Calculated properties

Formula  Space group  System  Theory  Result  experimental value
SnBi2CaO6  R-3  -1.5% (0001) biaxial strain  AM05  strain energy 4.960 meV per atom; ⟨σ_∥⟩ (tension positive) -3.358 GPa  -
Cu4PtPdCo2  P4mm  cell parameters taken from Co2NiPtCu4  LDA (VWN)  DOS near E_F (about ±0.2 eV) 0.748 states/eV per atom; spin polarization near the Fermi level -50.40 %; maximum local spin moment 1.708 μ_B  -
LiSb3O8  P2_1/c  at a pressure of 3 GPa  DFT (PBEsol)  cell length a 5.612 Å; cell length b 4.689 Å; lattice constant c 10.30 Å; D_calc 6.172 g/cm^3; mean nearest-neighbour distance 1.977 Å; shortest Li–neighbor distance in the first coordination shell 1.991 Å  LiSb3O8 (P21/c): a = 5.602 Å (powder, X-ray diffraction, on the paper's own axes)
AgNiLa  P-62m  -  DFT (PBE)  D_calc 7.961 g/cm^3; mean nearest-neighbour distance 2.836 Å; cell length a 7.394 Å; lattice constant c 4.037 Å; average of the 12 shortest interatomic distances from the Ag site 3.091 Å  -
ordered Sn0.5Ge0.25Si0.25O2  Pmmm  ε_[100] = +1.6%, uniaxial  mBJ  average electron effective mass 0.27 mₑ  -
Sc2GaN3  P3m1  -  DFT (PBEsol)  directionally averaged hole effective mass (harmonic mean) 3.477 mₑ  -
HfSSe  P2_1/m  -  PBE+D3(BJ)  cell length a 5.976 Å; cell length b 3.656 Å; lattice constant c 6.327 Å; D_calc 6.956 g/cm^3; mean nearest-neighbour distance 2.573 Å; interaxial angle β in the conventional cell 90.76 deg  -
SrZrBi2  R-3m  -  PET-MAD-S 1.6 (machine-learned potential)  cell volume per atom 32 Å³/atom  -